DFT results

ordered Mg<sub>0.5</sub>Zn<sub>0.5</sub>Se (No. 160) by GLLB-SC → computed bandgap energy 3.10 eV
tungstenite (WS<sub>2</sub>) (No. 194), -2.25% uniaxial strain along [11-20] by GFN1-xTB (tight binding) (remark: doubtful: it relaxed to a cell whose proportions differ from the given one's by over 8%) → hole effective mass (harmonic mean over directions) 0.677 m0, E(ε) − E(0) 5.680 meV per atom, longitudinal stress in uniaxial tension (+) or compression (−) -4.875 GPa; vs observed: WS2 (single-layer 2H, P63/mmc): hole mass = 0.45 m_e (monolayer, doped, 85 K, ARPES)
SnPS<sub>3</sub> (No. 12) by r2SCAN+rVV10 → computed minimum direct band gap 1.270 eV
L12 TiCo<sub>3</sub> by GGA-PBEsol → stiffness matrix element C44 171.0 GPa, Poisson's ratio (Hill) 0.286, v<sub>L</sub> (polycrystal) 6.856 km s⁻¹, polycrystalline transverse sound velocity 3.753 km s⁻¹, elastic-constant Debye temperature T<sub>D</sub> 561.6 K
In<sub>2</sub>BiSe<sub>4</sub> (No. 126) by LDA → ΔE<sub>f</sub> -0.43 eV per atom
WMoS2Se2 (P3m1) by rev-vdW-DF2 → ρ<sub>calc</sub> 7.224 g/cm^3, avg. NN distance r<sub>NN</sub> 2.459 angstrom, cell parameter a 3.235 angstrom, c 12.73 angstrom, average Mo-site bond length (6 nearest neighbors) 2.475 angstrom
PtAuIn2Ge2 (R-3m), +1.6% uniaxial strain along [11-20], other dimensions held by SevenNet-l3i5 (machine-learned potential) → E(ε) − E(0) 1.497 meV per atom, longitudinal stress in uniaxial tension (+) or compression (−) 1.327 GPa
PtCu4Al2 (R3m), -0.8% uniaxial strain along [0001] by GGA-PBEsol → cell parameter a 2.710 angstrom, c 43.30 angstrom, ρ<sub>calc</sub> 9.101 g/cm^3, avg. NN distance r<sub>NN</sub> 2.526 angstrom, minimum first-shell coordination distance d<sub>min</sub> of Pt 2.630 angstrom, maximum distance from Pt to its first-shell neighbors 2.710 angstrom
chalcopyrite CuGaTe<sub>2</sub>, -1.6% biaxial strain in the (001) plane by PW91 → computed bandgap energy 0.15 eV; vs observed: unstrained CuGaTe2 (chalcopyrite, I-42d): band gap = 1.23 eV
ordered Sc<sub>0.5</sub>Ga<sub>0.375</sub>Al<sub>0.125</sub>N (No. 6) by PET-OMAD-S (machine-learned potential) (remark: without LO-TO splitting) → ω<sub>max</sub>(Γ) 708 cm^-1
ordered ZrS<sub>1.25</sub>Se<sub>0.75</sub> (No. 156) by LDA (remark: doubtful: it includes the strain energy of another functional's geometry) → ΔE<sub>f</sub> -1.66 eV per atom
BN, 2D sheet, +2.4% biaxial strain in its plane by GGA-PBE → IP 5.90 eV
ThAu<sub>2</sub> (No. 191) by r²SCAN → density of states within about 0.2 eV of the Fermi energy 0.559 states/eV per atom, avg. Fermi velocity v<sub>F</sub> 5.111 10⁵ m/s
Ta3Ni3GeSi2 (P-62m), at 12 GPa by PW91 → density of states within about 0.2 eV of the Fermi energy 0.746 states/eV per atom
In<sub>2</sub>AlAs<sub>3</sub> (No. 119) by r²SCAN → G<sub>H</sub> 33.50 GPa, VRH-averaged elastic modulus E 85.55 GPa, stiffness matrix element C11 116.2 GPa, stiffness matrix element C12 26.92 GPa, stiffness matrix element C13 48.97 GPa
ScGaO3 (P63/mmc) by vdW-DF2 → ΔE<sub>f</sub> -2.89 eV per atom